Crystal	Space group	System	Theory	Remark	Result	measured
HfTi4Te10	P-3m1	-	r2SCAN+D3(BJ)	-	lattice constant a 3.824 Å; lattice constant c 32.75 Å; density 6.590 g/cm³; mean distance to the nearest neighbour 2.786 Å	-
AlCu3Pt4	I4/mmm	-	PET-OMAD-S (machine-learned potential)	-	volume 13 Å³ per atom	-
HfAg2SeO6	Fm-3m	in the unit cell of Ag2HfTeO6	r2SCANh	-	computed band gap 2.1 eV	-
NiGe	P2_13	-1% [111] uniaxial strain	r2SCAN	-	volume 13 Å³ per atom	unstrained NiGe (Pnma): volume 13.40 Å³/atom (diffraction)
C18H8N4O2	C2/m	at 2 GPa	rVV10	-	computed smallest direct gap 1.351 eV	-
RuMnSe2	P-4m2	-	LDA	-	density of states within about 0.2 eV of the Fermi level 0.627 states/eV per atom; mean Fermi velocity 2.686 10⁵ m/s; spin polarisation near the Fermi level -40.01 %; largest spin moment on one atom 1.997 μB; magnetocrystalline anisotropy (positive for an easy axis) 0.018 meV/atom; magnetocrystalline anisotropy per volume (positive for an easy axis) 0.149 MJ/m³	-
MgLi2Cl2Br2	Cmmm	-	LDA	-	volume 20 Å³ per atom	-
YAgTe2	I-42d	-	r2SCAN	-	shear modulus (Hill average) 5.54 GPa; Young's modulus (Hill average) 15.84 GPa; elastic constant C11 41.21 GPa; elastic constant C12 33.36 GPa; elastic constant C13 35.98 GPa	-
Rh4MoAl5	P4/mmm	in the unit cell of Ti5MoRh4	r2SCAN	-	bulk modulus 129 GPa	-
TiTaCo3Ag	R3m	-	PBEsol	-	density of states within about 0.2 eV of the Fermi level 1.372 states/eV per atom; spin polarisation near the Fermi level -32.77 %; largest spin moment on one atom 0.329 μB	-
Fe3RuTi4	I4/mmm	-	LAK	-	density of states within about 0.4 eV of the Fermi level 0.202 states/eV per atom	-
Ta3NbO10	Cm	at 8 GPa	r2SCAN	doubtful: the cell's symmetry or starting geometry may have kept it from a lower structure	lattice constant a 7.528 Å; lattice constant b 7.494 Å; lattice constant c 6.678 Å; density 7.319 g/cm³; change in volume -6.898 %	-
Ce2O2Cl5	Cmmm	(010) in-plane biaxial strain of -1.5%	r2SCAN+D3(BJ)-ATM	-	energy relative to the unstrained cell 5.219 meV/atom; mean in-plane stress, positive in tension -2.327 GPa	-
MnN	I4/mmm	-	PET-OMat-S (machine-learned potential)	-	formation energy -0.3 eV per atom	-
Li4SiGeS6	P1	-	HSE06	doubtful	hole mass (harmonic mean over directions) 0.910 m_e	-
RuNb7	Im-3m	-	LDA	-	volume 17 Å³ per atom	-
AlIn4N3As2	Cm	+2% [010] uniaxial strain	PBEsol	-	volume 18 Å³ per atom	-
Ti2V3Se7Te3	P3m1	-	rev-vdW-DF2	-	density of states within about 0.4 eV of the Fermi level 0.672 states/eV per atom; spin polarisation near the Fermi level 25.04 %; largest spin moment on one atom 1.119 μB	-
FeV4S4	I4/m	-	PBEsol	-	density of states within about 0.2 eV of the Fermi level 0.626 states/eV per atom; spin polarisation near the Fermi level -2.61 %; largest spin moment on one atom 1.819 μB	-
PtNiMg4Ba2	Pm	-	PBEsol	-	density 5.145 g/cm³; mean distance to the nearest neighbour 2.829 Å; lattice constant a 8.674 Å; lattice constant b 8.131 Å; lattice constant c 8.675 Å; β of the conventional cell 98.02 °	-
PrRbSe2	R-3m	under an applied pressure of 2 GPa	HSE06	-	net magnetic moment 0.5 μB per atom	-
AlCuNi	Imma	under an applied pressure of 4.5 GPa	r2SCAN	-	volume 12 Å³ per atom	-
FeCo3Ni4	Immm	-0.8% biaxial strain in the (100) plane	EAM (force field)	-	volume 11 Å³ per atom	-
HgCdAgBSe4	I-4	+3% [100] uniaxial strain	PET-OMAD-S (machine-learned potential)	-	volume 23 Å³ per atom	-